First-principles data

According to DFT-PBEsol, CaSe2 (C2/c) has a cell volume per atom of 24.9 Å^3/atom.
According to DD-r2SCANH, RbNa2VO4 (I-42m) (on the lattice of KNa2VO4) has a calculated minimum direct band gap of 7.631 eV.
According to MS-PBEl, ordered V3Sn0.5Si0.5 (Pm-3) has a ΔHf of -0.26 eV per atom.
According to DFT-r2SCAN, RhPt3 (Pm-3m) (+1.2% biaxial strain in the (001) plane) has a ρ_calc of 19.01 g/cc, a mean NN distance of 2.758 Å, a minimum first-shell distance around Pt of 2.758 Å, a maximum distance from Pt to its first-shell neighbors of 2.795 Å and a strain perpendicular to the (001) plane of -1.515 %.
At the DFT-HSE06 level, Na2O (R-3m) shows a cell volume per atom of 17.2 Å^3/atom. Measurements on Na2O (Fm-3m) find a volume of 14.25 Å³/atom (diffraction).
According to rev-vdW-DF2, FeC6Sn2N6 (P-3) has a cell volume per atom of 15.5 Å^3/atom.
According to DFT-PBEsol, Tl2Al2Se3S (Pm) has a frequency of the lowest Γ-point optical mode (negative values denote imaginary frequencies) of 24.26 cm^-1, a strong optical absorption onset E_onset at 10 μm⁻¹ of 2.678 eV, a R at 589 nm of 25.52 %, a n at 589 nm of 3.042, an extinction coefficient k at 589 nm of 0.000 and an extinction coefficient k at 193 nm of 1.831.
According to EV93, AsH4Br (P4/nmm) has a reciprocal of the direction-averaged inverse hole effective mass of 1.597 m₀.